TaZn3 intermetallic (No. 194), (0001) facet, 6.7 Å slab; vdW-DF3-opt1 (remark: doubtful: it includes the strain energy of another functional's geometry); E_surf 2.05 J m-2
CdZn3O4 (Pmn21), S substituting for O (site 1 of 3), 1 in 16; HSE06; theoretical largest spacing between adjacent energy levels near the Fermi level 2.018 eV; theoretical E_LUMO − E_HOMO 2.018 eV; vs experiment: CdZn3O4 (alloy, P63mc): band gap = 2.46 eV (film, near-band-edge luminescence)